Simulation summary

At the PBE level, triclinic Hf4AgZnAl2Ga4 [P-1, triclinic] shows a cell volume per atom of 17.3 Å³/atom.

At the PBE level, zinc-blende InSb [F-43m] shows a cell volume per atom of 36.5 Å³/atom. Measurements on it find a volume of 33.98 Å³/atom (diffraction).

At the PBE level, I-AuBr [I41/amd] shows a cell volume per atom of 32.5 Å³/atom. In experiments on AuBr (I41/amd), the volume is 27.85 Å³/atom (diffraction).

At the r2SCAN+D3(BJ) level, Ga2GeSiO7 [Cm] shows a cell volume per atom of 10.9 Å³/atom.

According to PBE, TiCuAl4 [P4/nmm] has a cell volume per atom of 18.3 Å³/atom.

At the CHGNet 0.3.0+D3(BJ) (machine-learned potential) level, wurtzite AlP [P63mc] shows a cell volume per atom of 20.1 Å³/atom.

According to PET-OMAD-S (machine-learned potential), orthorhombic Ti6TaNbSi8 [Cmmm, orthorhombic] has a cell volume per atom of 14.6 Å³/atom.

At the MACE-MPA-0+D3(BJ) (machine-learned potential) level, monoclinic YTaO4 [P21/c, monoclinic] shows a cell volume per atom of 12.6 Å³/atom. Experiment gives YTaO4 (P2/c) a volume of 12.22 Å³/atom (diffraction).

At the MACE-MPA-0 (machine-learned potential) level, orthorhombic Co3IrGa12 [Amm2, orthorhombic] shows a cell volume per atom of 16.2 Å³/atom.

According to PET-OMAD-S (machine-learned potential), trigonal HfZr2N3 [P-3m1, trigonal] has a cell volume per atom of 11.6 Å³/atom.

At the SevenNet-0 (machine-learned potential) level, Ba2ZrTiO6 [Fm-3m] shows a cell volume per atom of 14.2 Å³/atom.

According to PBEsol, cubic Si7Ge [P-43m, cubic] has a cell volume per atom of 20.4 Å³/atom.